First-principles data

crystal, space group, case, method, remark, result, measured
double perovskite Ba2InSbO6, -, -, r2SCAN, -, mean atomic volume 14.2 Å³/atom, -
hexagonal Sn5V3O12F, "P6_3/m, No. 176", -, r2SCAN, -, net magnetic moment μ 0.00 μB per atom, -
Ta2NiGe, P21/m, -, r2SCAN, -, shear modulus G 95 GPa; tensile modulus 249 GPa, -
FeSi-type cobalt monosilicide, -, P interstitial defect, r2SCAN, -, volume change on inserting one P atom 19.7 Å³; total magnetic moment of the cell with one extra P atom relative to the pristine cell 0.00 μ_B, -
orthorhombic Y4TeS2, "Cmcm, No. 63", -, r2SCAN+rVV10, -, volumetric mass density 5.31 g/cm³; formation energy with respect to competing phases 52 meV per atom; cohesive energy per atom 5.46 eV per atom; density of states at the Fermi level 0.51 per eV per atom, -
monoclinic LiBaB3S6, "Cc, No. 9", -, r2SCAN, -, volumetric mass density 2.47 g/cm³; formation energy with respect to competing phases 0 meV per atom; cohesive energy per atom 4.70 eV per atom, -
monoclinic Sn3F8 (tritin octafluoride), "P2_1/c, No. 14", H interstitial defect, the study of a defect in DD-RSH-CAM (with r2SCAN+rVV10's lattice and size correction), -, "defect acceptor level above the VBM (DD-RSH-CAM) 3.63 eV; DD-RSH-CAM energy separation between the deepest defect level and the nearer of the VBM and CBM 2.80 eV; EC − ED of interstitial hydrogen (DD-RSH-CAM) 2.80 eV; E_f(H_i⁺) at the VBM (DD-RSH-CAM, relative to H2 gas) -1.92 eV", -
Hf6CO, P-31c, -, r2SCAN+rVV10, -, mean atomic volume 17.5 Å³/atom, -
orthorhombic Ba3SbN, "Pnma, No. 62", (121) surface plane, r2SCAN, -, surface energy 0.48 J/m^2, -
BaNpO4, Pbcm, -, r2SCAN+U, -, formation enthalpy -3.23 eV per atom, -
tetragonal Pr24Mg7Bi, "P4/mmm, No. 123", -, r2SCAN, 4f levels left out, calculated band gap Eg 0.00 eV, -
tetragonal Gd2Zn, "I4/mmm, No. 139", (001) surface plane, RPBE, -, OH adsorption energy (RPBE) -1.90 eV; DFT-RPBE adsorption energy E_ads of Cl -2.58 eV; energy of adsorption of Cl minus that of OH using the Hammer–Hansen–Nørskov revised PBE (RPBE) functional -0.682 eV, -
MoCr4, I4/m, -, r2SCAN, -, volumetric mass density 7.49 g/cm³; formation energy with respect to competing phases 97 meV per atom; cohesive energy per atom 3.82 eV per atom; density of states at the Fermi level 0.22 per eV per atom, -
rhombohedral CaHgO2, "R-3m, No. 166", -, r2SCAN, -, decomposition energy per O2 released 2.50 eV per molecule; mass of O2 liberated in step 1 per unit mass of starting material 5.9 %, -
monoclinic ordered CuGaTe0.5S1.5, "C2, No. 5", (101) surface plane, r2SCAN, "on (101), C next to Ga, H to S", "CH4 dissociation barrier relative to the adsorbed molecule at the r2SCAN level 1.66 eV; r²SCAN barrier height Eb for dissociative chemisorption of gaseous CH4 1.562 eV; r2SCAN energy of CH4 fragments coadsorbed on neighboring sites 0.37 eV; ETS(CH4 dissociation, r²SCAN) 1.56 eV", -
SrCu2O4, I41/a, (001) surface, r2SCAN, -, VBM depth below vacuum 5.32 eV, -
triclinic Ca4HfN4, "P-1, No. 2", -, HSE06, -, mean atomic volume 16.8 Å³/atom, -
titanium(IV) oxide-II, -, Ti vacancy, the study of a defect in HSE06 (with r2SCAN's lattice and size correction), -, "donor ionisation energy EC − ED calculated with HSE06 2.61 eV; EA − E_VBM of the defect (HSE06) 1.60 eV; min(ET − EV, EC − ET) for the deepest defect level in HSE06 1.60 eV", -
rhombohedral TiNb2C2, "R-3m, No. 166", (01-15) surface plane, r2SCAN, "on (01−15), next to Nb", "H2O dissociation barrier relative to the adsorbed molecule at the r2SCAN level 0.13 eV; ETS(H2O dissociation, r²SCAN) -0.665 eV; r2SCAN energy of H2O fragments coadsorbed on neighboring sites -2.60 eV", -
SrPdGa2, Cmcm, -, r2SCAN, -, mean atomic volume 21.8 Å³/atom, -
orthorhombic Pd4AlSi, "Pnma, No. 62", -, r2SCAN, -, mean atomic volume 14.6 Å³/atom, -
M-yttrium orthotantalate, -, -, r2SCAN, -, shear modulus G 77 GPa; tensile modulus 200 GPa, "YTaO4 (P2/c): Young's modulus = 182 GPa (film, nanoindentation)"
δ-LiV2O5, "Cmcm, No. 63", -, r2SCAN, -, net magnetic moment μ 0.00 μB per atom, -
CoIr3, I4/mmm, (111) surface, r2SCAN, -, surface energy 2.71 J/m^2, -